First-principles data

With DFT-HSE06, we obtain for MgHgO₂ (R-3m) a calculated band gap of 3.3 eV.

Experiment gives KGa3 (I-4m2) a volume of 24.30 Å³/atom (diffraction). Calculations on KGa₃ (I-4m2) with r2SCAN+rVV10 yield a volume of 23 A^3/atom.

With r2SCAN+rVV10, for the best-conducting or the mean polarisation, we obtain for Y₅S₆ (C2/m) an E_pl of the lowest plasmon mode (best-conducting or average polarization) of 2.19 eV.

With DFT-PBEsol, we obtain for Hf4ZrN5 (I4/m) a modulus of elasticity in shear of 165 GPa and an elastic modulus (E) of 413 GPa.

Calculations on CsCd₄P₃ (P4/mmm) with r2SCAN+rVV10 yield an E_form of -0.3 eV atom⁻¹.

Calculations on HfTaN (P3m1) with DFT-r2SCAN yield a density of 14.50 g cm⁻³, an energy relative to competing phases of 78 meV/atom, an atomisation energy per atom of 7.57 eV atom⁻¹ and a DOS at the Fermi level of 0.20 per eV per atom.

Calculations on Bi₁₀Te₃ (R-3m) with r2SCAN+D4 yield a density of 8.85 g cm⁻³, an energy relative to competing phases of 9 meV/atom and a DOS at the Fermi level of 0.06 per eV per atom.

Calculations on Ag₂CuSbSe₄ (I-4) with DFT-HSE06 yield a calculated band gap of 0.3 eV.